Simulation summary

At the DFT-LDA level, Cs2NaFeCl6 double perovskite (space group Fm-3m) (+1.5% shear strain between [001] and [110]) shows a largest atomic spin magnetic moment of 3.881 μB. As measured, unstrained Cs2NaFeCl6 (Fm-3m) has an ordered moment of 3.4 μB (for Fe, 1.5 K, neutron powder diffraction). At the HSE level, beta-Ga2O3 (space group C2/m) (-2.4% uniaxial strain along [100], other dimensions held) shows a calculated band gap E$_{g}$ of 4.30 eV. Experimentally, unstrained Ga2O3 (beta, monoclinic, C2/m) has a band gap of 4.6 eV (powder, 300 K, diffuse reflectance).